Simulation summary

tetragonal MgAl2Se4 (No. 121), -1.5% equibiaxial strain in (001); r2SCAN+D3(BJ); calculated band gap 2.8 eV
tetragonal Ag2CdZrTe4 (No. 121); DFT-HSE06; calculated band gap 1.3 eV
trigonal ZrV2S4Se2 (No. 164), -2.25% (0001) biaxial strain, out-of-plane dimension fixed; HISS; calculated band gap 0.0 eV
trigonal GeInSbSe (No. 156); B3PW91; calculated band gap 1.0 eV
orthorhombic NaLi2Zr3Rh3Sn3 (No. 44), under 12 GPa pressure; HISS; calculated band gap 2.0 eV
tetragonal hafnium diarsenide (HfAs2) (No. 129); DFT-PBEsol; calculated band gap 0.0 eV
tetragonal Rb2ZnO2 (No. 139); DFT-HSE06; calculated band gap 3.4 eV
rhombohedral silicon phosphide (SiP) (No. 166); rev-vdW-DF2; calculated band gap 0.4 eV; vs experiment: SiP (Cmc21): band gap = 1.71 eV